Simulation summary

crystal; symmetry; system; experiment; functional; remark; result
Ca2FeNbO6; P4/mmm, no. 123; -; -; LAK; -; net magnetic moment μ 0.49 μB/atom
Ge2BiSbTe5; Cm; -; -; PBE; doubtful: it includes the strain energy of another functional's geometry; enthalpy of formation -0.08 eV per atom
wurtzite InP; P63mc; -; InP (F-43m): volume = 25.03 Å³/atom (diffraction); GFN1-xTB (tight binding); -; cell volume per atom 26.7 Å^3/atom
HfSnTe4; I-4; -2.4% biaxial strain in the (001) plane; -; PBE; doubtful: the gap is so narrow that the bands may be inverted; harmonic mean of the directional hole effective masses 0.465 m0
rocksalt zinc(II) oxide; Fm-3m, no. 225; -; -; LDA; -; total energy per atom referenced to the zinc-blende (B3) structure 113.3 meV per atom
Sc5Pb3; P63/mcm; -; volume = 23.90 Å³/atom (diffraction); PET-OMat-S (machine-learned potential); -; cell volume per atom 24.6 Å^3/atom
MnRuCo2Pt2Ni2; P4/mmm; -3.6% biaxial strain in the (001) plane, other dimensions held; -; PBE; -; "electronic density of states near the Fermi level (within about 0.4 eV) 1.107 states/eV per atom; spin polarization near the Fermi level -1.02 %; maximum site-projected spin moment 3.134 Bohr magnetons; strain energy 53.94 meV per atom; average in-plane normal stress (+ tensile, − compressive) -20.56 GPa"
GaAlNP; P3m1, no. 156; [11-20] axis strained uniaxially by -1%; -; PBEsol; -; average transverse strain 0.282 %
Y4PO4Cl; C2/m, no. 12; -; -; PBE0@PBE; -; calculated minimum direct band gap 2.230 eV
LiMg2Mn3O8; R3m; -3.6% biaxial strain in the (0001) plane; -; PBEsol; -; net magnetic moment μ 0.57 μB/atom
In3Sb3SeTe8; Cm, no. 8; biaxially strained by -1.6% in the (001) plane; -; PET-OMat-S+D3(BJ) (machine-learned potential); -; "strain energy 2.698 meV per atom; average in-plane normal stress (+ tensile, − compressive) -0.936 GPa"
Ca2TiSnO6; P4/mmm, no. 123; -; -; MACE-MPA-0 (machine-learned potential); -; enthalpy of formation -2.72 eV per atom
TlPbI2Br; P21/m, no. 11; -; -; PBEsol; -; cell volume per atom 43.5 Å^3/atom
C16 Zr2Fe; -; shear strain of +3.38% between the [001] and [110] directions; -; rev-vdW-DF2; -; electronic density of states near the Fermi level (within about 0.2 eV) 0.985 states/eV per atom
SiO2; Ima2; +1.5% biaxial strain in the (100) plane; SiO2 (amorphous): electron mass = 0.5 m_e (film, tunnelling effective mass, thermally grown thin oxide, Fowler-Nordheim tunnelling); PBEsol; -; conduction-band effective mass 0.61 m0
Na2BaMgP2O8; P-3, no. 147; biaxially strained by -1.5% in the (0001) plane; -; PBE; -; static k value 10.3